DFT results

r2SCAN+rVV10 gives CsInB2N2 [P-6m2] a volume of 24 Å³ per atom. HSE06 hybrid DFT predicts that LiSr4SbS3 [P6_3/mmc] has a calculated band gap of 1.3 eV. r2SCAN+rVV10 gives PtTe5 [P2/m] an energy of the cheapest swap of two unlike atoms of 0.98 eV. r2SCAN+rVV10 gives MgZn2O3 [Cmc21] a density of 4.80 g/cm³, an energy above competing phases of 41 meV/atom and a cohesive energy of 4.37 eV/atom. r2SCAN+rVV10 predicts that W18MoNS34 [P3m1] (remark: the magnetic order is undecided) has a largest atomic moment of 2.40 μB, a magnetisation of 0.04 T and a lead of parallel spins over the best other order of -1 meV per magnetic atom. r2SCAN meta-GGA predicts that an Y3BiO7(100) slab [P-1] has a surface energy of 1.1 J/m². GGA-PBEsol gives Zr2V2O [Fd-3m] a shear modulus of 70 GPa and a Young's modulus of 186 GPa. r2SCAN meta-GGA gives Ir2Ge5 [C2/c] a bulk modulus of 145 GPa. r2SCAN meta-GGA gives a BaAc4NiS4(001) slab [Pmmn] (spin polarization neglected) a surface energy of 0.3 J/m². r2SCAN+rVV10 gives a Cs3TaTe4(101) slab [Pnma] a surface energy of 0.3 J/m². r2SCAN+rVV10 predicts that KTaW2Te3 [P2_1/m] has a shear modulus of 20 GPa and a Young's modulus of 50 GPa. HSE06 hybrid DFT predicts that ZrTe2O8 [C2/m] has a calculated band gap of 3.2 eV. r2SCAN+D4 predicts that SbSeBr [Pnma] has a volume of 29 Å³ per atom. r2SCAN meta-GGA gives Nb5VO15 [Cc] a shear modulus of 63 GPa and a Young's modulus of 161 GPa. r2SCAN meta-GGA predicts that the (10-11) surface of La12RuIr6 [R-3] has a work function of 2.6 eV. r2SCAN meta-GGA gives Ti3Sn7O20 [Cmmm] a net moment of 0.0 μB per atom. r2SCAN+rVV10 predicts that a L12-ordered Cu3Ag(100) slab has a surface energy of 1.7 J/m². r2SCAN meta-GGA gives BeAlGeN3 [Cmc21] a volume of 10 Å³ per atom. vdW-DF-cx predicts that rhombohedral GeSe [R3m] has a volume of 22 Å³ per atom. Experimentally, GeSe (Pnma) has a volume of 22.91 Å³/atom (diffraction). r2SCAN meta-GGA gives PbSnO3 [R-3] a net moment of 0.0 μB per atom. HSE06+D3 gives B17AsN18 [P3m1] a calculated band gap of 4.6 eV. r2SCAN meta-GGA gives Cu21W11Se2S42 [C2] a volume of 23 Å³ per atom. r2SCAN meta-GGA gives CoSe2 [Pbcn] a shear modulus of 56 GPa and a Young's modulus of 142 GPa. r2SCAN meta-GGA gives RbAuSn15Te15 [P1] an energy of formation of -0.3 eV per atom.